formula & space group & functional & volume [Å³ per atom] & expt. \\
\hline
NaCu$_2$S$_2$ & P$\bar{3}$m1 & r2SCAN+rVV10 & 16.6 & - \\
Tl$_2$Pd$_3$S$_4$ & Fmmm & r²SCAN & 22.7 & - \\
SrPo$_6$Te$_2$ & P4/nmm & r²SCAN & 37.0 & - \\
BiInTe3 & R3m & HSE06+D3 & 30.7 & - \\
NaAuTe & Cmcm & HSE & 30.8 & NaAuTe (P63/mmc): volume 25.54 Å³/atom (diffraction) \\
Zn$_3$O$_2$(OH)$_2$ & P$\bar{3}$m1 & r²SCAN & 10.2 & - \\
CdZr(BO$_3$)$_2$ & R$\bar{3}$c & r²SCAN & 11.1 & - \\
niobium oxyphosphate & C2/c & r²SCAN & 12.8 & NbO(PO4) (P4/n): volume 11.97 Å³/atom (298 K, diffraction) \\
La$_2$ZnO$_4$ & I4/mmm & r²SCAN & 13.8 & - \\
Ga$_3$Si$_5$P$_2$ & I$\bar{4}$m2 & r²SCAN & 20.5 & - \\
ErMgGa3 & Cmcm & r²SCAN & 20.1 & - \\
Rb$_3$AuPb$_4$H$_2$ & Cm & r2SCAN+rVV10 & 32.8 & - \\
BaPoO$_3$ & Imma & HSE & 16.8 & - \\
Ba$_4$Ge & Pm$\bar{3}$m & r²SCAN & 58.8 & - \\
CaMoO3 & Imma & r²SCAN & 11.9 & CaMoO3 (Pnma): volume 11.84 Å³/atom (diffraction) \\
CsBi$_5$S$_8$ & C2/m & r2SCAN+rVV10 & 28.6 & - \\